{"formula": "AgTeF6", "sg": "Fm-3m", "xc": "r2SCAN", "lattice constant a [Å]": 8.601}
{"formula": "LaYSbBi", "sg": "R3m", "case": "Zr replacing La, 25% Zr", "xc": "r2SCAN", "lattice constant a [Å]": 4.490, "lattice constant c [Å]": 21.94, "mean distance from the doped site to its 6 nearest neighbours [Å]": 3.096, "change in volume per atom [%]": -4.350}
{"formula": "Sr5In3", "sg": "Fmmm", "case": "Sn replacing In (site 1 of 3), 1 in 12", "xc": "r2SCAN", "lattice constant a [Å]": 12.44, "lattice constant b [Å]": 12.45, "lattice constant c [Å]": 16.34, "mean distance from the doped site to its 10 nearest neighbours [Å]": 3.735, "change in volume per atom [%]": -0.515}
{"formula": "NaIn2BiI6", "sg": "R3", "case": "Br replacing I (site 1 of 2), 4.17% Br", "xc": "HSE06", "lattice constant a [Å]": 8.491, "lattice constant c [Å]": 21.48, "mean distance from the doped site to its 4 nearest neighbours [Å]": 3.210, "change in volume per atom [%]": -0.788}
{"formula": "Y4CuZn2Ga", "sg": "R-3m", "xc": "r2SCAN", "lattice constant a [Å]": 5.009, "lattice constant c [Å]": 24.57, "density [g/cm³]": 5.784, "mean distance to the nearest neighbour [Å]": 3.030, "shortest distance between two atoms [Å]": 3.022}
{"formula": "Ge2SSe", "sg": "P3m1", "xc": "rVV10", "lattice constant a [Å]": 3.790, "lattice constant c [Å]": 7.907}
{"formula": "Ba5SSe4", "sg": "Immm", "xc": "r2SCAN", "lattice constant a [Å]": 4.666, "lattice constant b [Å]": 6.607, "lattice constant c [Å]": 23.35}
{"formula": "Sr2H3NO6", "sg": "P-62m", "case": "P replacing N, 16.7% P", "xc": "HSE06", "lattice constant a [Å]": 6.668, "lattice constant c [Å]": 3.573, "mean distance from the doped site to its 3 nearest neighbours [Å]": 1.469, "change in volume per atom [%]": 1.147}
{"formula": "ilmenite-type ZnSiO3", "sg": "R-3", "case": "W substituting for Si, 1 in 8", "xc": "r2SCAN", "lattice constant a [Å]": 4.824, "lattice constant c [Å]": 13.78, "mean distance from the doped site to its 6 nearest neighbours [Å]": 2.010, "change in volume per atom [%]": 3.314}
{"formula": "VSnS3Se", "sg": "Ima2", "case": "Cl replacing Se, 16.7% Cl", "xc": "r2SCAN", "lattice constant a [Å]": 7.614, "lattice constant b [Å]": 10.33, "lattice constant c [Å]": 6.828, "mean distance from the doped site to its 4 nearest neighbours [Å]": 2.839, "change in volume per atom [%]": 0.366}
{"formula": "U2Co2In", "sg": "P4/mbm", "xc": "PBEsol", "lattice constant a [Å]": 7.325, "lattice constant c [Å]": 3.231, "density [g/cm³]": 13.58, "mean distance to the nearest neighbour [Å]": 2.684, "shortest distance between two atoms [Å]": 2.640, "measured": "a = 7.361 Å (X-ray diffraction)"}
{"formula": "Ti2NbMoSe8", "sg": "P1", "case": "S replacing Se (site 1 of 4), 1 in 32", "xc": "rVV10", "lattice constant a [Å]": 3.478, "lattice constant b [Å]": 6.028, "lattice constant c [Å]": 13.26, "mean distance from the doped site to its 3 nearest neighbours [Å]": 2.446, "change in volume per atom [%]": -0.446}
{"formula": "Sc3Rh", "sg": "Pnma", "case": "Lu substituting for Sc (12-fold site), 1 in 24", "xc": "r2SCAN", "lattice constant a [Å]": 6.663, "lattice constant b [Å]": 8.505, "lattice constant c [Å]": 6.062, "mean distance from the doped site to its 2 nearest neighbours [Å]": 2.715, "change in volume per atom [%]": 0.632}
{"formula": "BaCa2Mg", "sg": "C2/m", "case": "Y replacing Ba, 1 in 8", "xc": "r2SCAN", "lattice constant a [Å]": 8.167, "lattice constant b [Å]": 8.171, "lattice constant c [Å]": 10.73, "mean distance from the doped site to its 4 nearest neighbours [Å]": 3.305, "change in volume per atom [%]": -2.654}
{"formula": "TiWCo8Al2", "sg": "P3m1", "xc": "r2SCAN", "lattice constant a [Å]": 4.707, "lattice constant c [Å]": 7.599}
{"formula": "NaLaTl2I6", "sg": "R3", "case": "In substituting for Tl (site 1 of 2), 12.5% In", "xc": "HSE06", "lattice constant a [Å]": 8.572, "lattice constant c [Å]": 21.99, "mean distance from the doped site to its 6 nearest neighbours [Å]": 3.522, "change in volume per atom [%]": -0.121}
{"formula": "Al8C3N4", "sg": "R-3m", "case": "P replacing C (6-fold site), 1 in 9", "xc": "r2SCAN", "lattice constant a [Å]": 3.240, "lattice constant c [Å]": 56.01, "mean distance from the doped site to its 6 nearest neighbours [Å]": 2.348, "change in volume per atom [%]": 2.829}
{"formula": "In2Te5(I)", "sg": "Cc", "xc": "r2SCAN+D3(BJ)", "lattice constant a [Å]": 4.345, "lattice constant b [Å]": 16.64, "lattice constant c [Å]": 13.65, "β of the conventional cell [°]": 91.31, "measured": "a = 4.39, b = 16.39, c = 13.52 Å (on the paper's own axes)"}
{"formula": "ScCu4ZnAl2", "sg": "P4/mmm", "xc": "r2SCAN", "lattice constant a [Å]": 4.169, "lattice constant c [Å]": 6.362}
{"formula": "WMoS3Se", "sg": "Pmn21", "xc": "HSE06+D3", "lattice constant a [Å]": 3.172, "lattice constant b [Å]": 5.488, "lattice constant c [Å]": 12.70, "density [g/cm³]": 6.833, "mean distance to the nearest neighbour [Å]": 2.403, "mean spacing of the layers [Å]": 6.352}
{"formula": "InGa4As2Sb3", "sg": "F222", "case": "Zn replacing Ga (site 2 of 2), 1 in 12", "xc": "r2SCAN", "lattice constant a [Å]": 6.005, "lattice constant b [Å]": 6.001, "lattice constant c [Å]": 30.41, "mean distance from the doped site to its 4 nearest neighbours [Å]": 2.551, "change in volume per atom [%]": -0.382}
{"formula": "GaAl3P2As2", "sg": "R3m", "xc": "r2SCAN", "lattice constant a [Å]": 3.940, "lattice constant c [Å]": 38.64}
{"formula": "Li2BF5", "sg": "Fddd", "case": "Si replacing B, 1 in 4", "xc": "r2SCAN", "lattice constant a [Å]": 7.441, "lattice constant b [Å]": 7.448, "lattice constant c [Å]": 11.67, "mean distance from the doped site to its 4 nearest neighbours [Å]": 1.666, "change in volume per atom [%]": 3.361}
{"formula": "Mg2Zn6S7Se", "sg": "P3m1", "case": "Cl replacing S (site 4 of 7), 1 in 21", "xc": "r2SCAN", "lattice constant a [Å]": 3.910, "lattice constant c [Å]": 25.47, "mean distance from the doped site to its 4 nearest neighbours [Å]": 2.584, "change in volume per atom [%]": 1.718}
{"formula": "CaHg", "case": "(110) surface slab, about 10 Å thick", "xc": "PBEsol", "lattice constant a [Å]": 3.718, "lattice constant b [Å]": 5.259, "mean distance to the nearest neighbour [Å]": 3.168, "height between the outermost atoms [Å]": 8.020}
{"formula": "SrSnGeO5", "sg": "C2/c", "xc": "PBEsol", "lattice constant a [Å]": 6.912, "lattice constant b [Å]": 9.323, "lattice constant c [Å]": 7.313}
{"formula": "MoCo6Al", "sg": "P-6m2", "case": "Mn substituting for Co (site 2 of 2), 1 in 18", "xc": "PBEsol", "lattice constant a [Å]": 5.017, "lattice constant c [Å]": 4.011, "mean distance from the doped site to its 12 nearest neighbours [Å]": 2.503, "change in volume per atom [%]": -0.601}
{"formula": "beta-cristobalite SiO2", "sg": "I-42d", "case": "Ir replacing Si, 25% Ir", "xc": "HSE06", "lattice constant a [Å]": 4.840, "lattice constant c [Å]": 8.218, "mean distance from the doped site to its 4 nearest neighbours [Å]": 1.890, "change in volume per atom [%]": 4.379}
{"formula": "tausonite (SrTiO3)", "case": "Mo replacing Ti, 1 in 8", "xc": "r2SCAN", "lattice constant a [Å]": 3.917, "mean distance from the doped site to its 6 nearest neighbours [Å]": 1.962, "change in volume per atom [%]": 0.744}
{"formula": "Mn3Fe3Ge2", "sg": "P-6m2", "case": "Al replacing Ge (site 1 of 2), 1 in 6", "xc": "r2SCAN", "lattice constant a [Å]": 5.329, "lattice constant c [Å]": 4.260, "mean distance from the doped site to its 12 nearest neighbours [Å]": 2.661, "change in volume per atom [%]": 0.371}
{"formula": "A15 V3Pd", "case": "Ga replacing vanadium, 1 in 24", "xc": "r2SCAN", "lattice constant a [Å]": 4.783, "mean distance from the doped site to its 14 nearest neighbours [Å]": 2.794, "change in volume per atom [%]": 0.148}
{"formula": "Y3NbRu4", "sg": "P4/mmm", "case": "Ir substituting for Ru (8-fold site), 1 in 16", "xc": "r2SCAN", "lattice constant a [Å]": 3.302, "lattice constant c [Å]": 13.61, "mean distance from the doped site to its 8 nearest neighbours [Å]": 2.906, "change in volume per atom [%]": 0.186}